DFT results

DFT-PBE run on ordered Si0.5Ge0.5 (P3m1) finished: atomic volume = 22 Å³ per atom
DFT-PBEsol run on Mg3CdSe2Te2 (Pmmm) finished: atomic volume = 24 Å³ per atom
DFT-PBEsol run on Y2SnTiO6 (R32) finished: atomic volume = 14 Å³ per atom
DFT-PBE run on TaW (Pm-3m) finished: atomic volume = 17 Å³ per atom
rigid-ion Morse (force field) run on Ti2GeO6 (C222), -1.2% axial strain in the [100] direction finished: atomic volume = 18 Å³ per atom
PET-OMat-S (machine-learned potential) run on Na2Pd3Ni3Ge4 (P6/mmm), +0.5% uniaxial strain along [0001] finished: atomic volume = 17 Å³ per atom
AM05 run on Pb2SnTiS6 (Amm2), at 2 GPa finished: atomic volume = 23 Å³ per atom
PET-OMat-S (machine-learned potential) run on WO3 (P-421m) (remark: doubtful) finished: atomic volume = 14 Å³ per atom; vs expt.: WO3 (P21/c): volume 13.24 Å³/atom (diffraction)